- Ca3B2N4 (Pnnm, #58): r²SCAN shifted to the HSE06 gap n (E ∥ a, λ = 589 nm) 2.04, index of refraction along b at a wavelength of 589 nm 2.05, refractive index for 589 nm light polarised parallel to the c-axis 2.01
- LiLaBi (P6_3/mmc, #194): r²SCAN+rVV10 magnitude of the La quadrupole coupling constant 24.6 MHz, highest-frequency La NQR line 5.28 MHz, V_zz at the Bi nucleus 6.82 ×10²¹ V/m², electric field gradient asymmetry η at the bismuth nucleus 0.00, magnitude of the Bi quadrupole coupling constant 69.6 MHz, highest-frequency Bi NQR line 11.6 MHz
- ZnNb6Te8 (P-3, #147): DFT-r2SCAN formation enthalpy -0.46 eV per atom
- Sc3Ru2PdSn3 (P-62m), 99Ru Mössbauer spectrum: DFT-r2SCAN Ru isomer shift relative to Ru metal -0.31 mm/s, electric quadrupole interaction parameter eQV_zz for ruthenium 0.83 mm/s, V_zz at the Ru nucleus 10.7 ×10²¹ V/m², electric field gradient asymmetry η at the ruthenium nucleus 0.00
- ordered Cu2In0.5Ga0.5 (C2/m, #12): DFT-r2SCAN atomic volume 14.3 Å³/atom
- Y2AgC (R-3m, #166): DFT-r2SCAN avg. Bader vol. (Y) 15.9 Å³, avg. Bader vol. (Ag) 32.4 Å³, avg. Bader vol. (C) 20.6 Å³
- CsGdHgSe3 (Cmcm): r²SCAN+rVV10 shifted to the HSE06 gap n (E ∥ a, λ = 589 nm) 2.68, index of refraction along b at a wavelength of 589 nm 2.50, refractive index for 589 nm light polarised parallel to the c-axis 2.79
- BaSrPdF6 (Aea2): r²SCAN shifted to the HSE06 gap E_onset (direct absorption, α = 1/μm) 4.39 eV, calculated onset–gap separation (E_onset − E_gap) 0.38 eV, E_onset (direct absorption, α = 10/μm) 6.96 eV, direct absorption coefficient at 589 nm 0.00 per μm, ideal PCE at 0.5 μm absorber thickness (direct transitions only) 0.0 %
- K2Bi(IO3)5 (Aem2, #39): r²SCAN shifted to the HSE06 gap+SOC E_onset (direct absorption, α = 1/μm) 4.08 eV, calculated onset–gap separation (E_onset − E_gap) 0.12 eV, E_onset (direct absorption, α = 10/μm) 4.39 eV, direct absorption coefficient at 589 nm 0.00 per μm, ideal PCE at 0.5 μm absorber thickness (direct transitions only) 0.0 %
- C11H16Cl2CuN4 (P-1, #2): r²SCAN+rVV10 m*_DOS (electrons) 17 m0, electron effective density of states (Nc) at room temperature 1.8e+21 cm^-3, energy difference from the first conduction band to the next with the same spin 2.87 eV, valence-band hole effective mass 25 m0, density of states effective mass of holes 14 m0, N_v at room temperature 1.3e+21 cm^-3
- Pd8InGe2 (Immm, #71): DFT-r2SCAN worst-axis resistivity scaling figure of merit ρ_0 × λ 18.0 ×10⁻¹⁶ Ω m²
- Fr3AgF6 (C2/m): DFT-r2SCAN V_zz at the Ag nucleus -0.19 ×10²¹ V/m², electric field gradient asymmetry η at the silver nucleus 0.85
- La2ScNiRh2Sn3 (Amm2): DFT-r2SCAN formation enthalpy -0.79 eV per atom
- TaNiPt4 (Cmmm, #65): DFT-r2SCAN (remark: metallic, and in good metals electrons carry most of the heat) Pugh's ratio B/G 2.83, P-wave velocity V_P 4.45 km/s, v_t 2.18 km/s, v_m 2.45 km/s, Debye temperature (Θ_D) 297 K, minimum lattice thermal conductivity κ_min 0.81 W/(m K)
- Sr2Cu3Si (Pmm2, #25): DFT-r2SCAN atomic volume 22.5 Å³/atom
- SrIr2Zn2 (I4/mmm, #139): DFT-r2SCAN reflectance at 450 nm 58 %, reflectance at 550 nm 59 %, reflectance at 633 nm 58 %, reflectance at 650 nm 58 %
- Ac2CuSnO6 (C2/m, #12): DFT-r2SCAN magnetic moment per atom 0.00 μB/atom
- Dy2W3O12 (C2/c): DFT-r2SCAN Bader partial charge averaged over Dy sites 2.31 e, Bader partial charge averaged over W sites 3.04 e, Bader partial charge averaged over O sites -1.14 e
- CaCo2(P2O7)2 (P1): r²SCAN+U shifted to the HSE06 gap static refractive index n(0) 1.86, clamped-ion dielectric permittivity ε(∞) 3.46, real refractive index (589 nm) 2.02, birefringence in the long-wavelength limit 0.205, refractive-index anisotropy at 589 nm 0.366, E_onset (direct absorption, α = 1/μm) 2.51 eV
- GaAl3Sb4 (P-43m): r²SCAN+rVV10 Sb 5p PDOS per atom integrated over occupied states 3.6, normalized first moment of the occupied Sb 5p projected density of states about the VBM -2.66 eV
- CsCl-type RuAl: DFT-r2SCAN reflectance at 450 nm 33 %, reflectance at 550 nm 23 %, reflectance at 633 nm 67 %, reflectance at 650 nm 75 %
- SeF (P1, #1): DFT-HSE06 calculated band gap E_g 1.80 eV
- C10H16N2O3S4 (C2/c, #15): r²SCAN+rVV10 atomic volume 10.1 Å³/atom; vs measured: volume = 11.05 Å³/atom (300 K, diffraction)
- D019 Zr3Al: DFT-r2SCAN interband ε_2 at 0.5 eV 79, interband ε_2 at 0.75 eV 53, interband ε_2 at 1 eV 55, interband ε_2 at 1.25 eV 43, interband ε_2 at 1.5 eV 27, interband ε_2 at 2 eV 24